Experimentally, ZrAs (P63/mmc) has a volume of 20.16 Å³/atom (diffraction). Calculations on hexagonal zirconium monoarsenide (P63mc) with DFT-LDA yield an average volume per atom of 25.2 Å^3/atom.
Calculations on P2Te2S (R-3m) with r2SCAN+D3(BJ) yield a min. optical phonon freq. at Γ (imag. as negative) of 52.74 cm-1.
Calculations on tetragonal BaGa3Al4 (P4/mmm) with DFT (PBEsol) yield a resistivity ρ at 300 K of 16.6 micro-ohm cm.
Calculations on ScAg5 (F-43m) with hybrid DFT (HSE06) yield a longitudinal wave velocity of the polycrystalline aggregate of 3.866 km/s, a vt (polycrystal) of 1.874 km/s and a Debye temperature from elastic wave velocities of 234.8 K.